monostrontium ruthenate (space group No. 62) by TPSS -> density of electronic states g(E) within roughly 0.4 eV on either side of the Fermi level 0.848 states/eV per atom
Sn3S2Se (space group No. 164) by MACE-MPA-0 (machine-learned potential) -> C44 33.18 GPa, Poisson's ratio (Voigt–Reuss–Hill average) 0.332, longitudinal wave velocity of the polycrystalline aggregate 3.880 km s⁻¹, isotropic aggregate V_S 1.944 km s⁻¹, Θ_D (elastic) 219.2 K
Zn3Se2Te (space group P-3m1) by r2SCAN -> density of electronic states g(E) within roughly 0.2 eV on either side of the Fermi level 0.196 states/eV per atom
InGaPAs (space group No. 156) by PBEsol -> mean atomic volume 24.0 A^3/atom
BaCaSn2O6 (space group No. 123) by PBE -> formation enthalpy -2.15 eV atom⁻¹
Sc2Ta2Al3GaSi4 (space group No. 5), -2% equibiaxial strain in (001) by PBE -> density of electronic states g(E) within roughly 0.4 eV on either side of the Fermi level 0.649 states/eV per atom, energy relative to the unstrained structure 11.09 meV/atom, half-trace of the in-plane stress tensor (compression negative) -5.522 GPa
In2GaTe2Se (space group No. 71), uniaxial strain ∥ [010]: -3% by r2SCAN -> lattice constant a 4.226 Å, cell length b 5.925 Å, cell parameter along the c axis 12.77 Å, density ρ 6.581 g/cm3, average nearest-neighbor distance ⟨d_NN⟩ 2.935 Å, shortest center-to-vertex distance in the Ga coordination polyhedron 2.962 Å
AuCuSn2 (space group No. 51), uniaxial strain ∥ [010]: +3% by WC -> density of electronic states g(E) within roughly 0.2 eV on either side of the Fermi level 0.374 states/eV per atom
Pt2Pd4GeSi2 (space group No. 38) by r2SCAN -> density of electronic states g(E) within roughly 0.2 eV on either side of the Fermi level 0.204 states/eV per atom
ThGa2C (space group No. 166) by PBEsol -> formation enthalpy 0.13 eV atom⁻¹
Mo4SSe7 (space group P3m1) by GFN1-xTB (tight binding) (remark: doubtful: it relaxed to a cell whose proportions differ from the given one's by over 8%) -> electron band mass 0.89 m_0
YScFe4 (space group No. 216), -1.5% equibiaxial strain in (001) by SevenNet-l3i5 (machine-learned potential) -> mean atomic volume 15.0 A^3/atom
Mg2TlCd (space group No. 216) by PBE -> formation enthalpy 0.05 eV atom⁻¹
RuRhAl2 (space group No. 10), ordered P4/mmm structure by PBE -> mean atomic volume 13.6 A^3/atom
L11 CoPt, antiferromagnetic order between adjacent (10-11) planes by PBEsol -> magnetic moment 0.00 μB/atom [measured: CoPt (P4/mmm): net moment = 1.2 μB/atom]
diplatinum silicide (space group No. 194), at p = 6 GPa by r2SCAN -> density of electronic states g(E) within roughly 0.2 eV on either side of the Fermi level 0.373 states/eV per atom